Calculated properties

BrHPbSe [C2/m, no. 12] by LDA (remark: doubtful: it includes the strain energy of another functional's geometry) -> formation enthalpy -0.55 eV atom⁻¹
AgLaPt2Si2 [P-3m1, no. 164] by AM05 (remark: doubtful: it includes the strain energy of another functional's geometry) -> formation enthalpy -0.79 eV atom⁻¹
Pb3CdSe2Te2 [R3m] by r2SCAN+SOC -> formation enthalpy -0.39 eV atom⁻¹
β-Si3N4 [P63/m] by PBEsol -> formation enthalpy -1.22 eV atom⁻¹ [experimental value: formation enthalpy -828 kJ/mol (powder, 298.15 K, fluorine combustion calorimetry)]
MgMn2Hg2Te5 [Imm2] by MACE-MPA-0 (machine-learned potential) (remark: not the ground state) -> formation enthalpy -0.32 eV atom⁻¹
CuGaMo2 [Pmmm, no. 47] by r²SCAN -> formation enthalpy 0.10 eV atom⁻¹
Cu2HgS4Si [I-42m, no. 121] by r2SCAN+SOC (remark: doubtful: it includes the strain energy of another functional's geometry) -> formation enthalpy -0.52 eV atom⁻¹
Cl3Cs2FH2 [Fmm2, no. 42] by vdW-DF3-opt2 -> formation enthalpy -1.68 eV atom⁻¹
Ge2Mo5Ti [P-4m2, no. 115] by MACE-MPA-0 (machine-learned potential) -> formation enthalpy -0.27 eV atom⁻¹
Ag2BaSb4 [Fddd, no. 70] by HSE06 (remark: doubtful: it relaxed to a cell whose proportions differ from the given one's by over 8%) -> formation enthalpy -0.26 eV atom⁻¹
Al2MoW [Cmmm, no. 65] by HSE06 (remark: doubtful: it includes the strain energy of another functional's geometry) -> formation enthalpy 0.03 eV atom⁻¹
F6LiRu [R-3, no. 148] by HSE06 -> formation enthalpy -2.23 eV atom⁻¹
Ca2PbSe3SrTe [Pm, no. 6] by optB88-vdW -> formation enthalpy -1.70 eV atom⁻¹
AgCu2Ga [P-6m2, no. 187] by r²SCAN -> formation enthalpy 0.04 eV atom⁻¹
C6Nb3Ta2Ti [P3m1, no. 156] by PBEsol -> formation enthalpy -0.71 eV atom⁻¹
Nb2Mo3Si [Cmmm] by vdW-DF3-opt1 -> formation enthalpy -0.15 eV atom⁻¹
Ba2NbO6Ti [Fm-3m, no. 225] by MACE-MPA-0 (machine-learned potential) -> formation enthalpy -3.09 eV atom⁻¹
In4SSb4Zn [R3m, no. 160] by PBEsol -> formation enthalpy -0.11 eV atom⁻¹
Hg2MgSTe2 [P3m1, no. 156] by PBEsol -> formation enthalpy -0.46 eV atom⁻¹
Au2GeSTe2 [P3m1, no. 156] by r2SCAN+SOC -> formation enthalpy 0.03 eV atom⁻¹
Br5ClHf2 [Amm2, no. 38] by HSE06+D3(BJ) -> formation enthalpy -1.71 eV atom⁻¹
CaO6Sn2Sr [Imm2, no. 44] by SCAN (remark: doubtful: it includes the strain energy of another functional's geometry) -> formation enthalpy -2.53 eV atom⁻¹
MnCd3Se4 [P-42m] by r²SCAN -> formation enthalpy -0.80 eV atom⁻¹
O8Sr6Ti [Fm-3m, no. 225] by r²SCAN -> formation enthalpy -3.08 eV atom⁻¹